Calculations on nickel gallium sulfide [C2/m, #12] (-4.5% uniaxial strain parallel to [010]) with rVV10+SOC yield a net magnetic moment μ of 0.00 Bohr magnetons per atom.
As measured, Cd0.2Zn0.8Se (alloy, zincblende, F-43m) has a band gap of 2.37 eV (film, 300 K, spectroscopic ellipsometry). Calculations on ordered Cd0.2Zn0.8Se [R3m, #160] (-2.25% (0001) biaxial strain) with LMBJ yield a theoretical bandgap of 2.20 eV.
As measured, unstrained WS2 (P63/mmc) has a smallest direct gap of 1.98 eV (300 K, A exciton transition energy, exciton binding not added). Calculations on 2H-tungsten disulfide [P63/mmc, #194] (sheared by +2.25% between the [11-20] and [0001] axes) with GFN1-xTB (tight binding) (remark: doubtful: it relaxed to a cell whose proportions differ from the given one's by over 8%) yield a theoretical Eg^dir of 2.150 eV.
With r2SCAN+SOC, we obtain for Mg2Sc2Zr [I4/mmm, #139] an E_form of -0.06 eV atom⁻¹.